{"formula": "LaIBr", "sg": "P21/m", "xc": "rev-vdW-DF2", "cell volume per atom [Å³ per atom]": 36.9}
{"formula": "CoNi4", "sg": "R-3m", "case": "uniaxial [0001] strain of +1.2%", "xc": "EAM (force field)", "cell volume per atom [Å³ per atom]": 11.1}
{"formula": "Pt2Pb3", "sg": "P-3m1", "xc": "vdW-DF2", "cell volume per atom [Å³ per atom]": 29.0}
{"formula": "NbVRu4Zn2", "sg": "P4/mmm", "case": "uniaxial [110] strain of +1%", "xc": "PBEsol", "cell volume per atom [Å³ per atom]": 13.8}
{"formula": "Ni8Zn5HgGe2", "sg": "Cmmm", "case": "+1.6% (001) biaxial strain", "xc": "SevenNet-0 (machine-learned potential)", "cell volume per atom [Å³ per atom]": 12.8}
{"formula": "CsTlCu2Br4", "sg": "I222", "xc": "HSE06", "remark": "doubtful: it relaxed to a cell whose proportions differ from the given one's by over 8%", "cell volume per atom [Å³ per atom]": 37.7}
{"formula": "CdZn4S2Se3", "sg": "I-4m2", "xc": "PET-OMat-S (machine-learned potential)", "cell volume per atom [Å³ per atom]": 23.3}
{"formula": "PuNTe", "sg": "P4/nmm", "case": "+2% biaxial strain in the (001) plane", "xc": "SevenNet-l3i5 (machine-learned potential)", "cell volume per atom [Å³ per atom]": 19.2}
{"formula": "SnSSe", "sg": "Ima2", "xc": "r2SCAN+D3(BJ)", "cell volume per atom [Å³ per atom]": 31.2}
{"formula": "CdMg2ZnTe4", "sg": "Pmm2", "xc": "LDA", "cell volume per atom [Å³ per atom]": 31.7}
{"formula": "Mg3Hg4Se2Te5", "sg": "R3m", "case": "2 GPa", "xc": "PET-MAD-S 1.6 (machine-learned potential)", "cell volume per atom [Å³ per atom]": 31.2}
{"formula": "VNi2Al", "sg": "Fm-3m", "xc": "PBEsol", "cell volume per atom [Å³ per atom]": 11.8}
{"formula": "Pt3Co4Ge4", "sg": "P3m1", "xc": "r2SCAN", "cell volume per atom [Å³ per atom]": 14.1}
{"formula": "C14H8Hg2I4S6", "sg": "P-1", "case": "+2.25% (001) biaxial strain", "experiment": "unstrained C14H8Hg2I4S6 (P-1): volume 17.91 Å³/atom (100 K, diffraction)", "xc": "HSE06+D3", "cell volume per atom [Å³ per atom]": 19.4}
{"formula": "SnMoSeTe3", "sg": "P-6m2", "xc": "r2SCAN+rVV10", "cell volume per atom [Å³ per atom]": 27.2}
{"formula": "magnesium hexaboride (MgB6)", "sg": "Pm-3m", "xc": "PET-OMat-S (machine-learned potential)", "cell volume per atom [Å³ per atom]": 9.9}
{"formula": "Hf4CP", "sg": "I41md", "xc": "r2SCAN", "cell volume per atom [Å³ per atom]": 18.7}
{"formula": "BaCaRu2O6", "sg": "Pmn21", "xc": "r2SCAN", "cell volume per atom [Å³ per atom]": 12.2}
{"formula": "C34H42N6NiS4", "sg": "P-1", "case": "3 GPa", "experiment": "C34H42N6NiS4 (P-1) at ambient pressure: volume 10.96 Å³/atom (296 K, diffraction)", "xc": "r2SCAN+rVV10", "cell volume per atom [Å³ per atom]": 8.4}
{"formula": "CoPdSi2", "sg": "P21", "xc": "MACE-MPA-0 (machine-learned potential)", "cell volume per atom [Å³ per atom]": 12.4}
{"formula": "HfPt6Ag", "sg": "Amm2", "xc": "PBEsol", "cell volume per atom [Å³ per atom]": 15.5}
{"formula": "orthorhombic potassium aluminate", "case": "-1.6% (001) biaxial strain", "experiment": "unstrained KAlO2 (Pbca): volume 14.35 Å³/atom (300 K, diffraction)", "xc": "r2SCAN+rVV10", "cell volume per atom [Å³ per atom]": 13.8}
{"formula": "MgTa5O12", "sg": "C2", "xc": "r2SCAN", "cell volume per atom [Å³ per atom]": 13.2}
{"formula": "zinc silicon nitride (ZnSiN2)", "sg": "R-3m", "xc": "r2SCAN", "cell volume per atom [Å³ per atom]": 12.7}